1. Ta3C2 in P4/mbm: r2SCAN density 15.65 g/cm³, mean distance to the nearest neighbour 2.315 Å, lattice constant a 6.184 Å, lattice constant c 3.146 Å, mean distance from Ta to its 4 nearest neighbours 2.374 Å
2. trigonal Hf₄Mg₂CN in P3̄m1: r2SCAN density 9.230 g/cm³, mean distance to the nearest neighbour 2.486 Å, lattice constant a 3.263 Å, lattice constant c 15.39 Å, mean distance from the Hf site to its 3 nearest neighbours 2.246 Å
3. cubic AuFe₄Zr in F4̄3m, -0.5% (001) biaxial strain: r2SCAN density 10.06 g/cm³, mean distance to the nearest neighbour 2.585 Å, shortest distance from Au to its first shell of neighbours 2.881 Å, longest distance from Au to its first shell of neighbours 3.015 Å, strain normal to the (001) plane 0.476 %
4. trigonal Ir₃ZrY₂ in P3̄m1: r2SCAN density 12.15 g/cm³, mean distance to the nearest neighbour 2.848 Å, lattice constant a 4.753 Å, lattice constant c 5.908 Å, mean distance from the Ir site to its first shell of neighbours 3.065 Å
5. InGa3As3Sb in Pm: r2SCAN density 5.408 g/cm³, mean distance to the nearest neighbour 2.505 Å, lattice constant a 7.231 Å, lattice constant b 4.174 Å, lattice constant c 7.238 Å, β of the conventional cell 109.6 °
6. rhombohedral SnNa₂GeCl₆ in R3: r2SCAN density 2.471 g/cm³, mean distance to the nearest neighbour 2.531 Å, lattice constant a 7.299 Å, lattice constant c 19.66 Å, mean distance from Ge to its 3 nearest neighbours 2.385 Å, mean distance from Sn to its 3 nearest neighbours 2.568 Å
7. monoclinic GaInSc₄N₆ in C2/m: r2SCAN density 5.497 g/cm³, mean distance to the nearest neighbour 2.197 Å, lattice constant a 5.509 Å, lattice constant b 9.466 Å, lattice constant c 5.505 Å, β of the conventional cell 109.3 °
8. hexagonal ZnPtHf in P6̄2m: r2SCAN density 14.26 g/cm³, mean distance to the nearest neighbour 2.667 Å, lattice constant a 7.128 Å, lattice constant c 3.486 Å, mean distance from Hf to its 11 nearest neighbours 2.920 Å
9. rhombohedral Lu₄Ca₃O₉ in R32: HSE06 density 6.897 g/cm³, mean distance to the nearest neighbour 2.190 Å, lattice constant a 5.721 Å, lattice constant c 24.57 Å, mean distance from the Ca site to its first shell of neighbours 2.411 Å
10. rhombohedral SnSc₂C in R3̄m: r2SCAN density 5.011 g/cm³, mean distance to the nearest neighbour 2.512 Å, lattice constant a 3.376 Å, lattice constant c 22.22 Å, mean distance from the C site to its 6 nearest neighbours 2.294 Å
11. Sr2SeTe in R3m: r2SCAN density 3.421 g/cm³, mean distance to the nearest neighbour 3.059 Å, lattice constant a 5.055 Å, lattice constant c 25.12 Å, mean distance from the Sr site to its 4 nearest neighbours 3.114 Å
12. rhombohedral dilanthanum tritelluride (La₂Te₃) in R3̄c: r2SCAN density 5.264 g/cm³, mean distance to the nearest neighbour 3.211 Å, lattice constant a 8.151 Å, lattice constant c 21.73 Å, mean distance from the La site to its 6 nearest neighbours 3.239 Å [lab value: La2Te3 (Th3P4-defect structure, I-43d): density = 6.6 g/cm³]
13. rhombohedral SrCP₂ in R3̄m: r2SCAN density 2.175 g/cm³, mean distance to the nearest neighbour 2.007 Å, lattice constant a 4.889 Å, lattice constant c 17.87 Å, mean distance from the P site to its first shell of neighbours 1.634 Å
14. tetragonal Rh₄TiAl₃ in P4/mmm: r2SCAN density 8.241 g/cm³, mean distance to the nearest neighbour 2.600 Å, lattice constant a 4.248 Å, lattice constant c 6.034 Å, mean distance from the Al site to its 8 nearest neighbours 2.602 Å
15. trigonal RhNaSe₂ in P3̄m1: r2SCAN density 5.787 g/cm³, mean distance to the nearest neighbour 2.636 Å, lattice constant a 3.781 Å, lattice constant c 6.577 Å, mean distance from the Na site to its 8 nearest neighbours 3.057 Å
16. rhombohedral In₂Sb₂S₃Te₃ in R3̄m: r2SCAN+D3(BJ) density 5.858 g/cm³, mean distance to the nearest neighbour 2.805 Å, lattice constant a 4.001 Å, lattice constant c 58.39 Å, mean distance from the In site to its 6 nearest neighbours 2.727 Å
17. tetragonal LiRb₂OCl in P4/mmm: r2SCAN density 3.176 g/cm³, mean distance to the nearest neighbour 2.557 Å, lattice constant a 5.709 Å, lattice constant c 3.679 Å, mean distance from the Rb site to its 2 nearest neighbours 2.854 Å
18. orthorhombic GaY in Cmcm: PBEsol density 5.687 g/cm³, mean distance to the nearest neighbour 2.800 Å, lattice constant a 4.283 Å, lattice constant b 10.78 Å, lattice constant c 4.012 Å, mean distance from the Ga site to its 9 nearest neighbours 2.958 Å [lab value: a = 4.302, b = 10.86, c = 4.073 Å (on the paper's own axes)]
19. hexagonal trinickel silicide (Ni₃Si) in P6₃/mmc: r2SCAN density 8.133 g/cm³, mean distance to the nearest neighbour 2.428 Å, lattice constant a 4.935 Å, lattice constant c 3.952 Å, shortest distance from Ni to another atom 2.428 Å [lab value: Ni3Si (Pm-3m): density = 7.91 g/cm³ (X-ray)]
20. orthorhombic Rh₂W in Immm: PBEsol density 15.25 g/cm³, mean distance to the nearest neighbour 2.703 Å, lattice constant a 2.717 Å, lattice constant b 3.800 Å, lattice constant c 8.221 Å, mean distance from the Rh site to its 12 nearest neighbours 2.716 Å
21. tetragonal MnBa₂O₂Cl₂ in I4/mmm: r2SCAN+rVV10 (remark: not the ground state) density 5.004 g/cm³, mean distance to the nearest neighbour 2.515 Å, lattice constant a 4.265 Å, lattice constant c 15.78 Å, mean distance from the Ba site to its 4 nearest neighbours 2.755 Å
22. hexagonal Ti₂Se in P6₃/mmc: r2SCAN density 5.513 g/cm³, mean distance to the nearest neighbour 2.592 Å, lattice constant a 3.284 Å, lattice constant c 11.27 Å, mean distance from the Ti site to its 3 nearest neighbours 2.592 Å
23. tetragonal SbB₃As₄ in P4̄m2: PBEsol density 5.558 g/cm³, mean distance to the nearest neighbour 2.172 Å, lattice constant a 3.293 Å, lattice constant c 12.51 Å, mean distance from the Sb site to its 4 nearest neighbours 3.093 Å
24. rhombohedral AlZn₂Y in R3̄m: r2SCAN density 5.287 g/cm³, mean distance to the nearest neighbour 2.665 Å, lattice constant a 4.231 Å, lattice constant c 14.99 Å, mean distance from the Zn site to its 10 nearest neighbours 2.840 Å